Computed values

hexagonal K3Bi (P63/mmc) by SCAN -> computed widest gap near the Fermi level 0.331 eV, computed gap between filled and empty levels 0.331 eV
KCu3Se2 (C2/m), Mg substituting for Cu (9-fold site), 1 in 18 by HSE -> computed widest gap near the Fermi level 0.713 eV, computed gap between filled and empty levels 0.000 eV
VTaO₄ (P2/c), neutral O monovacancy (next to 1 Ta and 2 V), 24-site supercell by HSE (remark: doubtful) -> computed widest gap near the Fermi level 1.192 eV
SrGa₄O₇ (Pmn2₁), neutral Ga monovacancy (site 1 of 2), 48-site supercell by GGA-PBEsol -> computed widest gap near the Fermi level 1.576 eV, computed gap between filled and empty levels 0.684 eV
thortveitite-type In2Ge2O7 (C2/m), Bi substituting for Ge, 1 in 6 by DD-RSH-CAM (remark: doubtful) -> computed widest gap near the Fermi level 2.705 eV [lab value: undoped In2Ge2O7 (C2/m): band gap 4.43 eV]
Ba2HfSe4 (P21/m), neutral Se vacancy (site 1 of 3), 28-atom cell by HSE -> computed widest gap near the Fermi level 2.167 eV, computed gap between filled and empty levels 0.833 eV
Li₈PtO₆ (R3̄), substitutional N on the O site, 4.17% N-doped by TPSSh -> computed widest gap near the Fermi level 1.757 eV, computed gap between filled and empty levels 1.757 eV, net spin moment of the cell 1 μB, largest spin moment on one atom 0.506 μB
Mg3CdZn4O8 (P3m1), neutral Zn-on-Mg antisite (site 2 of 3), 48-atom cell by r2SCAN+rVV10 -> computed widest gap near the Fermi level 0.994 eV, computed gap between filled and empty levels 0.994 eV
HgZn3Te4 (R3m), Al substituting for Zn (site 3 of 3), 8.33% Al by HSE -> computed widest gap near the Fermi level 1.040 eV, computed gap between filled and empty levels 0.000 eV
beta-TaNO (P21/c), Co substituting for Ta, 1 in 8 by HSE -> computed widest gap near the Fermi level 1.692 eV, computed gap between filled and empty levels 1.692 eV [lab value: undoped TaNO (P21/c): band gap 2.5 eV (approximate value)]
LiSrCuF₆ (P312) by HSE -> computed widest gap near the Fermi level 4.733 eV, computed gap between filled and empty levels 4.180 eV, largest spin moment on one atom 1.313 μB
ZnSnGe₂O₇ (C2) by r²SCAN -> computed widest gap near the Fermi level 2.923 eV, computed gap between filled and empty levels 2.923 eV
Hf₂SnS₅Se (P3m1), substitutional Br on the Se site, substitution level 1/4 by vdW-DF2 -> computed widest gap near the Fermi level 0.889 eV, computed gap between filled and empty levels 0.000 eV
InGa₇P₈ (Amm2) by HSE -> computed widest gap near the Fermi level 2.232 eV, computed gap between filled and empty levels 2.232 eV
BiSb₅SeTe₈ (P1) by SCAN+rVV10 -> computed widest gap near the Fermi level 0.278 eV, computed gap between filled and empty levels 0.278 eV
Zn₃S₂Te (Imm2) by GW (G0W0 from HSE06) -> computed widest gap near the Fermi level 2.587 eV, computed gap between filled and empty levels 2.587 eV
lanthanum orthovanadate (LaVO₄) (P2₁/c), substitutional As on the vanadium site, substitution level 1/4 by GW (G0W0 from r2SCAN) -> computed widest gap near the Fermi level 6.092 eV, computed gap between filled and empty levels 6.092 eV [lab value: LaVO4 (P21/c): optical gap 3.4 eV (roughly, from a Tauc plot that assumes an indirect gap, at room temperature, by diffuse reflectance, on a polycrystal)]
Mg4CdZn3O8 (P3m1), neutral Zn-on-Mg antisite (site 4 of 4), 48-atom cell by DD-r2SCANH -> computed widest gap near the Fermi level 3.391 eV, computed gap between filled and empty levels 3.391 eV
In₆Al₂P₅As₃ (P1), neutral P monovacancy (site 3 of 5), 32-site supercell by HSE -> computed widest gap near the Fermi level 0.658 eV, computed gap between filled and empty levels 0.000 eV
CaY₂ZrO₆ (R3), substitutional Cd on the Y site (site 2 of 2), substitution level 1/8 by RS-DDH -> computed widest gap near the Fermi level 5.383 eV, computed gap between filled and empty levels 0.000 eV, net spin moment of the cell 1 μB, largest spin moment on one atom 0.246 μB
LiAgAl₂S₄ (I4̄2m), neutral Al-on-Ag antisite, 40-site supercell by HSE -> computed widest gap near the Fermi level 1.996 eV, computed gap between filled and empty levels 1.419 eV
Tl₂Cr₂PbO₈ (R3̄m) by r²SCAN (remark: doubtful) -> computed widest gap near the Fermi level 2.271 eV, computed gap between filled and empty levels 2.271 eV
Al2CS (P-4m2), Sn substituting for Al, 1 in 16 by HSE (remark: doubtful: the k-mesh, or the interpolation on it, may be too coarse) -> computed widest gap near the Fermi level 0.970 eV
Ag₂SnTe₃ (Fdd2), substitutional Cl on the Te site (site 1 of 3), substitution level 1/12 by HSE -> computed widest gap near the Fermi level 0.576 eV, computed gap between filled and empty levels 0.000 eV [lab value: undoped Ag2SnTe3 (phase not stated): band gap 0.08 eV (thermal gap, transport)]
Ruddlesden–Popper Sr3Ti2O7 (I4/mmm), Ir substituting for Sr (9-fold site), 1 in 12 by HISS -> computed widest gap near the Fermi level 2.966 eV, computed gap between filled and empty levels 2.966 eV, net spin moment of the cell 1 μB, largest spin moment on one atom 0.606 μB [lab value: undoped Sr3Ti2O7 (I4/mmm): band gap 3.14 eV (powder, UV-visible diffuse reflectance)]
Bi4Ta2O11 (P-1), Hf substituting for Ta (site 1 of 2), 1 in 4 by M05 -> computed widest gap near the Fermi level 2.815 eV, computed gap between filled and empty levels 1.577 eV, net spin moment of the cell 1 μB, largest spin moment on one atom 0.207 μB
BaScAuS₃ (Cmcm) by WC -> computed widest gap near the Fermi level 1.288 eV, computed gap between filled and empty levels 1.288 eV
CaMnSi₂O₆ (C2/c) by r²SCAN (remark: not the ground state) -> computed widest gap near the Fermi level 2.821 eV, computed gap between filled and empty levels 2.821 eV
monoclinic aluminum orthoniobate, substitutional Rh on the Nb site, substitution level 1/6 by HSE -> computed widest gap near the Fermi level 2.200 eV, computed gap between filled and empty levels 2.200 eV, net spin moment of the cell 2 μB, largest spin moment on one atom 0.837 μB
In5Ga3Se5S3 (P3m1), Sb substituting for S (site 1 of 3), 1 in 9 by HISS -> computed widest gap near the Fermi level 0.700 eV, computed gap between filled and empty levels 0.538 eV, net spin moment of the cell 1 μB, largest spin moment on one atom 0.279 μB
Sc₂In₃GaN₆ (Cm) by DD-RSH-CAM -> computed widest gap near the Fermi level 2.209 eV, computed gap between filled and empty levels 2.209 eV
Hf₂TiGeO₈ (Cmmm) by GGA-PBEsol -> computed widest gap near the Fermi level 1.635 eV, computed gap between filled and empty levels 1.635 eV